With DFT-PBE, we obtain for Sn3HfSe8 (space group P-4m2) (at a pressure of 2 GPa) (remark: doubtful: the average over energy may be far from the value at the Fermi level itself, and can even change the other way) an average DOS within approximately ±0.4 eV of the Fermi level of 0.242 states/eV per atom.
With DFT-PBE, we obtain for LaLuO3 (lanthanum lutetium oxide) (space group P3m1) (ε_biax = -1.6% in the (0001) plane) (remark: doubtful) a mean nearest-neighbour distance of 2.277 angstrom and a minimum first-shell distance around Lu of 2.169 angstrom.
Calculations on a freestanding sheet of In6Se5S (uniaxial strain εxx = -1%, x ∥ shortest lattice vector) with DFT-r2SCAN yield an EA of 4.3 eV.
With DFT-PBE, we obtain for ZnHgCdTe3 (space group P3m1) a frequency of the lowest Γ-point optical mode (negative values denote imaginary frequencies) of 21.19 cm⁻¹.
Calculations on alpha-potassium borohydride (space group F-43m) (uniaxial strain ε = -1% along [110]) with WC yield a cell volume per atom of 12 Å^3/atom. In experiments on unstrained KBH4 (P42/nmc), the volume is 12.01 Å³/atom (diffraction).
With revPBE+D3(BJ), we obtain for α-tin monoxide an average DOS within approximately ±0.2 eV of the Fermi level of 0.041 states/eV per atom.
Calculations on 2H-tungsten diselenide (space group P6_3/mmc) with PBE+D3(BJ) yield a cell length a of 3.279 angstrom, a cell length c of 12.79 angstrom, a density of 9.532 g/cm^3, a mean nearest-neighbour distance of 2.534 angstrom, a minimum first-shell distance around W of 2.534 angstrom and a distance from W to its farthest first-shell neighbor of 2.534 angstrom. In the lab, it shows a = 3.282, c = 12.96 Å (2H hexagonal, quoted from earlier work) and a density of 9 g/cm³ (hexagonal).
With DFT (LDA), we obtain for Al2TaNbSe8 (space group C2/m) a density of 6.335 g/cm^3, a mean nearest-neighbour distance of 2.494 angstrom, a cell length a of 11.26 angstrom, a cell length b of 7.089 angstrom, a cell length c of 6.314 angstrom and a β (conventional cell) of 93.22 degrees.
With rev-vdW-DF2, we obtain for GaBP2 (space group P-6m2) a cell volume per atom of 20 Å^3/atom.
Calculations on ordered In0.5Al0.5N (space group Cm) with PET-OMAD-S (machine-learned potential) yield a cell volume per atom of 13 Å^3/atom.
Calculations on ordered Sn3P0.5As1.5 (space group R-3m) (at a pressure of 1 GPa) with DFT-PBEsol yield a cell length a of 9.266 angstrom, a cell length c of 11.61 angstrom, a density of 5.588 g/cm^3, a mean nearest-neighbour distance of 2.810 angstrom, a minimum first-shell distance around P of 2.784 angstrom and a distance from P to its farthest first-shell neighbor of 2.784 angstrom.
Calculations on RuIr (space group P4/mmm) with SevenNet-0 (machine-learned potential) yield a ΔHf of 0.0 eV/atom.
With vdW-DF-C09, we obtain for CuPd2 (space group Cmcm) (at a pressure of 8 GPa) an average DOS within approximately ±0.2 eV of the Fermi level of 0.891 states/eV per atom.
With LAK, we obtain for Cd3Mg2LiO8 (space group R3m) (at the lattice parameters of LiMg2Mn3O8) an average DOS within approximately ±0.4 eV of the Fermi level of 0.666 states/eV per atom.
Calculations on ordered Ga0.75Al0.25P (space group P3m1) with rSCAN yield a cell volume per atom of 21 Å^3/atom.
With GW (G₀W₀@LDA), we obtain for Cd3S2Se (space group P3m1) a calculated band gap Eg of 1.2 eV.
With DFT-PBE, we obtain for ordered Ga0.5Al0.5Sb (space group R3m) a cell volume per atom of 30 Å^3/atom.
Calculations on FeNi6Al (space group P4/mmm) with EAM (force field) yield a single-crystal elastic constant C44 of 94.20 GPa, a VRH Poisson's ratio of 0.309, a polycrystalline longitudinal elastic wave velocity vl of 5.326 km/s, a polycrystalline transverse sound velocity of 2.797 km/s and an elastic Debye temperature θD of 412.8 K.
With PET-MAD-S 1.6 (machine-learned potential), we obtain for ZnPbSe2 (space group P3m1) a ΔHf of -0.6 eV/atom.
With MACE-MPA-0 (machine-learned potential), we obtain for HfTiPb2O6 (space group P4/mmm) (remark: without LO-TO splitting) a maximum zone-center phonon frequency (no LO-TO splitting) of 718 cm⁻¹.
With BLYP, we obtain for Ga4AlN5 (space group R-3m) a cell volume per atom of 10 Å^3/atom.
With revPBE, we obtain for GaSb (gallium antimonide) a cell volume per atom of 31 Å^3/atom.
With DFT-PBE, we obtain for Ti4CN3 (space group Cmmm) a distance from C to its farthest first-shell neighbor of 2.125 angstrom.
With DFT-PBEsol, we obtain for a freestanding sheet of ordered Hg0.5Zn0.5Cl2 (at the lattice parameters of HgZnBr4) a calculated band gap Eg of 2.5 eV.